Computed values

[DFT (PBE)] rhombohedral Al₃B₂P₂As₃ (R3m, #160): mean atomic volume = 18.7 Å^3/atom
[SevenNet-l3i5 (machine-learned potential)] orthorhombic ordered Zr₀.₅Ti₀.₅O₂ (Pmn2₁, #31): mean atomic volume = 19.5 Å^3/atom
[PBE+D3(BJ)] monoclinic Zn₂Sn₂Se₃Te₃ (Cm, #8): mean atomic volume = 28.3 Å^3/atom
[DFT (PBE)] cubic NaH (Fm3̄m, #225): mean atomic volume = 14.0 Å^3/atom [experiment: volume 14.53 Å³/atom (diffraction)]
[DFT (PBEsol)] LaNbO4 (I41/a): mean atomic volume = 14.0 Å^3/atom [experiment: LaNbO4 (C2/c): volume 13.85 Å³/atom (diffraction)]
[DFT (r2SCAN)] hexagonal LaNiSnH₂ (P6₃/mmc, #194): mean atomic volume = 14.8 Å^3/atom
[PET-OMat-S (machine-learned potential)] Mg2CoRhNi4C2 (I4/mmm): mean atomic volume = 11.4 Å^3/atom
[DFT (r2SCAN)] tetragonal Cs₃TlSn₂Cl₁₂ (P4̄m2, #115): mean atomic volume = 30.9 Å^3/atom
[PET-OMat-S (machine-learned potential)] orthorhombic ordered TlSe₀.₅S₀.₅ (Ima2, #46): mean atomic volume = 29.1 Å^3/atom
[rigid-ion Morse (force field)] tetragonal Li₂MgZrO₄ (I4̄m2, #119): mean atomic volume = 9.9 Å^3/atom
[SevenNet-0 (machine-learned potential)] trigonal HfTa₂O₆ (P3̄m1, #164): mean atomic volume = 10.6 Å^3/atom
[DFT (r2SCAN)] CeHf3O8 (Pm-3m): mean atomic volume = 11.3 Å^3/atom